DFT results

At the WC level, CdGaHf4N2 (P-6m2) shows a theoretical Eg of 0.00 eV.
At the HSE06 level, AsAuSr (P-6m2) (+0.8% biaxial strain in the (0001) plane) shows a theoretical Eg of 0.00 eV.
At the N12-SX level, Ga3SbSe6 (P2_1/m) shows a theoretical Eg of 1.44 eV.
According to r2SCAN, BaFeLaMg2 (P4/mmm) (+2% biaxial strain in the (001) plane) has a theoretical Eg of 0.00 eV.
According to HSE06, AsLa3S (P2_1/m) has a theoretical Eg of 0.00 eV.
According to rev-vdW-DF2, STe3WZr (P3m1) has a theoretical Eg of 0.00 eV.
According to HSE06, CuK5O2Pt (P4/mmm) (on the lattice of K5PtAuO2) has a theoretical Eg of 0.80 eV.
At the HSE06 level, Ga3N2Y3Zn2 (R-3m) shows a theoretical Eg of 0.00 eV.
At the EV93 level, Sr2ZnPBi (Cmc21) (at 4 GPa) (remark: doubtful: the gap is so narrow that the bands may be crossed or inverted) shows a theoretical Eg of 0.10 eV.
According to HSE06, B3ReU (P6_3/mmc) (+2.4% biaxial strain in the (0001) plane) has a theoretical Eg of 0.00 eV.
According to r2SCAN, C4H10Cl2N6O4Zn (P21/c) (at 2 GPa) has a theoretical Eg of 5.02 eV.
According to HSE06, ordered In0.6Al0.4As0.4Sb0.6 (Cm) (+2% biaxial strain in the (001) plane, other dimensions held) has a theoretical Eg of 0.61 eV.
At the N12-SX level, MnP-type iridium monosilicide shows a theoretical Eg of 0.00 eV.
According to TASK, ordered RbI1.5Br0.5 (C2/m) (on the lattice of K2I3Br) has a theoretical Eg of 2.59 eV.
According to HSE06, BeHg3S2Se2 (R3m) (on the lattice of BeCd3S2Se2) has a theoretical Eg of 0.57 eV.
At the HSE12 level, ScCuPb (P63mc) shows a theoretical Eg of 0.00 eV.
According to r2SCAN, AlCo6Ga2 (C2/m) has a theoretical Eg of 0.00 eV.
At the SCAN0 level, Br3IMgRb2 (Immm) (at 1.5 GPa) shows a theoretical Eg of 5.64 eV.
At the HSE06 level, Ir2MgPb2 (Pmmn) (on the lattice of MgIr2Sn2) shows a theoretical Eg of 0.00 eV.
At the LDA level, Al6Cu5Ni (Cmmm) shows a theoretical Eg of 0.00 eV.
According to HSE06, PoSe3 (Im-3m) (+2.25% biaxial strain in the (001) plane, other dimensions held) has a theoretical Eg of 0.00 eV.
At the r2SCAN level, InPd5Zr4 (P4/mmm) (+2% uniaxial strain along [110]) shows a theoretical Eg of 0.00 eV.
At the GW (G₀W₀@r2SCAN) level, CdIn2SiO6 (R3) (+1.5% uniaxial strain along [0001]) shows a theoretical Eg of 2.77 eV.
According to PBEsol, Co2OS (Pmmn) has a theoretical Eg of 0.00 eV.
At the HSE06 level, indium tellurate (Cmce) (on the lattice of Bi2TeO6) shows a theoretical Eg of 0.59 eV.
At the HSEsol level, AgCo4Ni3 (P3m1) (-1.5% biaxial strain in the (0001) plane) shows a theoretical Eg of 0.00 eV.
According to PBEsol+DMFT, AgBiMn (P4/nmm) has a theoretical Eg of 0.00 eV.
According to HSE06, OsS2Cl12 (C2/m) has a theoretical Eg of 1.29 eV.
According to PBEsol, BaClSe (Immm) has a theoretical Eg of 0.97 eV.
According to revPBE0, C5H4N2O3Se2 (P-1) has a theoretical Eg of 3.89 eV.
Measurements on HfS3 (monoclinic P2_1/m, P21/m) find a band gap of 2.45 eV (single crystal, UV-VIS absorption). At the N12-SX level, HfS3 (Cmcm) shows a theoretical Eg of 1.86 eV.
At the r2SCAN level, In2Ti2O7 (C2/m) (+2% biaxial strain in the (001) plane) shows a theoretical Eg of 3.61 eV.